First-principles data

Crystal	Space group	Case	Method	Remark	Result	expt.
Nb5Pt3Si8	Pm	-	PET-OMAD-S (machine-learned potential)	-	shear modulus (Hill average) 56.84 GPa; Young's modulus (Hill average) 153.9 GPa; Poisson's ratio (Hill average) 0.354; longitudinal speed of sound in a polycrystal 5.339 km/s; transverse speed of sound in a polycrystal 2.537 km/s; elastic Debye temperature 344.7 K	-
trigonal GaAlP2 (gallium aluminum phosphide)	P3m1	-	PBE	-	lowest optical phonon at the zone centre (negative if imaginary) 91.24 cm⁻¹	-
orthorhombic AlTaO4 (aluminum tantalum oxide)	Cmmm	-	PBEsol	-	static dielectric constant 40	-
cubic W7Co intermetallic	Im-3m	-	PBE	-	formation energy 0.1 eV/atom	-
trigonal Se	P3_221	-	PBE+D2	-	energy relative to the C2/m structure -123.5 meV/atom	-
orthorhombic InAlPSb	Pmm2	under biaxial strain of -1.5% in the (010) plane	HSE06	-	calculated smallest direct gap 0.714 eV	-
trigonal Ga2AlN3 (gallium aluminum nitride)	P3m1	-	LDA	-	electron effective mass 0.24 m_e	-
A15 Nb3Au	-	-	LDA	-	density of states within about 0.2 eV of the Fermi level 1.438 states/eV per atom	-
rhombohedral ZnNi3O4 (zinc nickel oxide)	R-3m	(0001) biaxial strain, ε∥ = +2%, ε⊥ = 0	vdW-DF	-	largest spin moment on one atom 1.355 μB	-
cubic Li2AgPb intermetallic	F-43m	-	PET-OMAD-S (machine-learned potential)	-	formation energy -0.3 eV/atom	-
orthorhombic BiNbSe4 (bismuth niobium selenide)	Cmmm	-	PBEsol	-	volume 28 Å³/atom	-
pyrochlore Lu2Ti2O7	-	-	PBEsol	-	mean electronic relative permittivity 6.125; long-wavelength refractive index (mean over directions) 2.475; birefringence (extraordinary less ordinary index) 0.000	-
rhombohedral CuSbOS	R3m	pressurized to 4 GPa	PBE	-	change in volume -5.400 %	-
Ba2AgAuBi2	P-6m2	-3% uniaxial strain along [0001], other dimensions held	B3LYP	-	calculated band gap 0.0 eV	-
orthorhombic BaAl2HfO6 (barium aluminum hafnium oxide)	Imm2	-	PBE	-	density 6.867 g/cm³; mean distance to the nearest neighbour 2.002 Å; lattice constant a 5.537 Å; lattice constant b 7.596 Å; lattice constant c 5.356 Å; mean distance from the Ba site to its 5 nearest neighbours 2.597 Å	-
cubic BaRuO3	-	uniaxial [111] strain of -1%	PBEsol	doubtful	magnetic moment 0.2 μB/atom	unstrained BaRuO3 (3C cubic perovskite, Pm-3m): saturation moment per atom 0.16 μB
rhombohedral AgNCO	R3m	-	GW (G0W0 from PBEsol)	-	calculated band gap 3.5 eV	-
Mn5PtNi4	P4/mmm	-	r2SCAN	-	volume 13 Å³/atom	-
trigonal Tl2As2TiS6	P-3	-	optB88-vdW	doubtful	electron effective mass 0.94 m_e	-
hcp Ir	P63/mmc	-	GFN1-xTB (tight binding)	without LO-TO splitting	highest zone-center phonon 108 cm-1	-
cubic CoAl3 intermetallic	Pm-3m	uniaxial [111] strain of +1.5%	PBE	-	volume 14 Å³/atom	-
InGa3Se3S	P3m1	+2% biaxial strain in the (0001) plane, other dimensions held	r2SCAN+D3(BJ)	-	mean distance to the nearest neighbour 2.486 Å; shortest distance from Ga to its first shell of neighbours 2.418 Å; longest distance from Ga to its first shell of neighbours 2.619 Å	-
ScCuCdAl	F-43m	-	LDA	-	calculated band gap 0.0 eV	-
monoclinic TiTaGeSi3	C2	pressurized to 1.5 GPa	PET-OMat-S (machine-learned potential)	-	volume 15 Å³/atom	-